{"compound": "ZnGePAs", "space_group": "I2_12_12_1", "system": "+1% uniaxial strain along [010]", "method": "SevenNet-l3i5 (machine-learned potential)", "strain-induced change in total energy [meV per atom]": 0.354, "uniaxial normal stress (compression negative) [GPa]": 0.518}
{"compound": "Cs2HfS3", "space_group": "P2_1/m", "system": "-1.5% uniaxial strain along [001]", "method": "DFT-PBEsol", "V/N [Å³ per atom]": 28.3}
{"compound": "ordered AlP0.5As0.25Sb0.25", "space_group": "Pmm2", "system": "+1% uniaxial strain along [100]", "method": "DFT-PBE", "V/N [Å³ per atom]": 23.7}
{"compound": "Cr3SiO8", "space_group": "Pmmm", "method": "DFT-PBE", "distance from O to its farthest first-shell neighbor [Å]": 1.977}
{"compound": "ordered In0.8Ga0.2As0.2Sb0.8", "space_group": "R-3m", "method": "DFT-r2SCAN", "V/N [Å³ per atom]": 26.2}
{"compound": "Sr2GaAl2Ge", "space_group": "Pmm2", "method": "DFT-PBE", "mean density of states in a window of roughly ±0.2 eV centred on EF [states/eV per atom]": 0.351}
{"compound": "MoVSe4", "system": "2D sheet, on the lattice of MoVS4", "method": "DFT (LDA)", "work function [eV]": 5.51}
{"compound": "NaS", "space_group": "F-43m", "method": "PBE+D3(BJ)", "heat of formation [eV per atom]": -0.13, "measured": "NaS (P-62m): formation enthalpy -48.1 kcal/mol (298 K)"}
{"compound": "BaPt5", "space_group": "P6/mmm", "system": "-0.5% biaxial strain in the (11-20) plane", "method": "DFT-PBEsol", "a [Å]": 5.519, "cell parameter along the c axis [Å]": 4.275, "ρ [g/cm3]": 16.30, "average distance from each atom to its closest neighbor [Å]": 2.752, "minimum first-shell coordination distance d_min of Ba [Å]": 3.179, "distance from Ba to its farthest first-shell neighbor [Å]": 3.508, "measured": "unstrained BaPt5 (CaCu5 type, P6/mmm): density 16.21 g/cm³ (X-ray density, X-ray powder diffraction); unstrained BaPt5 (P6/mmm): a = 5.51, c = 4.34 Å (quoted from Pearson's handbooks)"}
{"compound": "Hf2N2S", "space_group": "P6_3/mmc", "system": "-4.5% biaxial strain in the (0001) plane, other dimensions held", "method": "PET-OMat-S (machine-learned potential)", "frequency of the lowest Γ-point optical mode (negative values denote imaginary frequencies) [cm-1]": 61.84}
{"compound": "GaAl2P3", "space_group": "Cm", "system": "+1.5% uniaxial strain along [001]", "method": "PBE0@PBE", "calculated smallest direct gap [eV]": 3.185}
{"compound": "ordered Ge0.25Si0.75", "space_group": "C2/m", "system": "+1.5% uniaxial strain along [100], other dimensions held", "method": "HSE06@PBE", "calculated smallest direct gap [eV]": 1.398}